KTaSiO5 in Pna21, orthorhombic was studied in DFT-r2SCAN, where its mass density equals 4.64 g/cc, its energy above the lowest-energy combination of other phases equals 5 meV/atom and its cohesive energy of the solid equals 6.45 eV atom⁻¹.
Within DFT-r2SCAN, PtAg4AlO2 in P-3m1 is found to have an average volume per atom of 13.8 Å³ per atom.
Within RPBE against the same mixture, Ti4O5 in I4/m, tetragonal (compare: mixture) is found to have a ΔE_RPBE vs. competing-phase mixture of 51 meV/atom.
CsICl2 in R-3m, rhombohedral was studied in rev-vdW-DF2, where its average volume per atom equals 34.7 Å³ per atom. In experiments on it, the volume is 35.27 Å³/atom (diffraction).
D019 Fe3Sn in P63/mmc was studied in phonons alone in PBEsol, with the spins held in order, at 300 K, where its electron MFP for e-ph scattering ℓ_e-ph(300 K) equals 7.6 nm and its phonon contribution to the electrical resistivity at 300 K equals 21.10 μΩ cm.
Within r2SCAN+rVV10, Cu2NiSn in F-43m is found to have an α_sol (flat surface) of 34 % and a −Re(ε)/Im(ε) at a wavelength of 800 nm of 1.27.
CaZn2N2 in P-3m1, trigonal was studied in DD-RSH-CAM with spin-orbit coupling, where its computed energy gap equals 2.09 eV. Measurements on it find a band gap of 1.9 eV (crystalline CaZn2N2, powder, 300 K, optical absorption).
BaHg in Pm-3m, cubic was studied in r2SCAN+rVV10, where its average volume per atom equals 35.0 Å³ per atom.